Computed values

When the (112̄0) surface of chromium dinitride (CrN₂) (P6̄m2) (8.0-Å-thick slab) is calculated with r²SCAN (remark: doubtful), the largest local magnetic moment (spin contribution) is 2.458 Bohr magnetons.
We ran r2SCAN+rVV10 on Rb₃FeO₃ (C2/m) and found that its largest local magnetic moment (spin contribution) is 3.660 Bohr magnetons.
We ran LDA on KVS₂O₈ (R3̄) and found that its largest local magnetic moment (spin contribution) is 2.047 Bohr magnetons.
When W₂TiVO₈ (Pmm2) is calculated with r²SCAN, the largest local magnetic moment (spin contribution) is 1.896 Bohr magnetons.
We ran MVS on copper(II) tantalate (CuTa₂O₆) (P1̄) and found that its largest local magnetic moment (spin contribution) is 0.675 Bohr magnetons.
We ran SCAN+rVV10 on KFeMo₂O₈ (P3̄) and found that its largest local magnetic moment (spin contribution) is 4.169 Bohr magnetons.
We ran r2SCAN+rVV10 on CaCoOS (Cmc2₁) and found that its largest local magnetic moment (spin contribution) is 2.254 Bohr magnetons. In experiments on CaCoOS (P63mc), the ordered moment is 2.72 μB (for Co, 8 K, neutron powder diffraction).
We ran PBEsol on the (112̄0) surface of SrCoSeO₆ (P312) (9.7-Å-thick slab) and found that its largest local magnetic moment (spin contribution) is 1.480 Bohr magnetons.